SrSnP, (001) film, about 9 Å thick (on the ordered crystal's own axes) by PBEsol => work function 4.60 eV
hexagonal cadmium telluride, (11-20) facet, d_slab = 9.2 Å by SCAN (remark: doubtful: it includes the strain energy of another functional's geometry) => surface energy 0.23 J/m2
AlRu₂Ta (space group P4/mmm), (110) facet, d_slab = 8.8 Å by r2SCAN => work function 4.72 eV
NbTaSc₂O₈ (space group Immm), (001) facet, d_slab = 10.3 Å by RPBE (remark: doubtful: it includes the strain energy of another functional's geometry) => surface energy 0.26 J/m2
cadmium chloride (space group R-3m) by PBE+D3(BJ) => volume 25.0 Å³/atom; vs experimental value: volume 24.94 Å³/atom (diffraction)
BiSn₂Sr₄SbP₄ (space group Fmm2), Ba_Sr (next to 5 P and 1 Sn), 1/8 substitution by r2SCAN => density of states within about 0.4 eV of the Fermi level 0.273 states/eV per atom
Mg₂Sr₂Li₂O₅ (space group P-3m1), neutral V_Sr, 33-atom supercell by PBE => mean outward shift of the defect site's first shell of neighbours 0.158 Å, largest shift of a host atom 0.190 Å
In2GaN3 (space group P63mc) by PBEsol => lattice constant a 3.417 Å, lattice constant c 16.75 Å
MoTiSe₄ (space group P-6m2) by GFN1-xTB (tight binding) (remark: doubtful: it relaxed to a cell whose proportions differ from the given one's by over 8%) => density of states within about 0.4 eV of the Fermi level 0.602 states/eV per atom
Al2InGa9N12 (space group P31m) by PET-OMat-S+D3(BJ) (machine-learned potential) => shear modulus (Hill average) 108.1 GPa, Young's modulus (Hill average) 268.8 GPa, highest zone-centre vibration of the computed cell 735.3 cm⁻¹, energy of mixing from InGa3N4 and AlGa3N4 in the P3m1 structure -12.76 meV/atom, Poisson's ratio (Hill average) 0.244, Vickers hardness (empirical estimate) 16.32 GPa
Ti₃CN₂ (space group P-3m1), Mo_Ti (next to 6 N), x_Mo = 16.7% by PBE => density of states within about 0.4 eV of the Fermi level 0.388 states/eV per atom
Ti₂WZrC₄ (space group R-3m), (11-20) facet, d_slab = 6.2 Å by PBEsol => surface energy 3.36 J/m2
GeSi₅ (space group P3m1), (11-20) facet, 5.9 Å thick hydrogen-passivated film by optB88-vdW => electron affinity 3.44 eV
Nb₂Zr (space group Fmmm), (010) facet, d_slab = 9.9 Å by PBE => work function 4.28 eV
ZrNbZn2 (space group Amm2), (010) surface, 6.3 Å film by optB88-vdW => density of states within about 0.2 eV of the Fermi level 1.113 states/eV per atom
AgCu₃Hf₂Sc₂ (space group I4mm) by PBEsol => volume 17.2 Å³/atom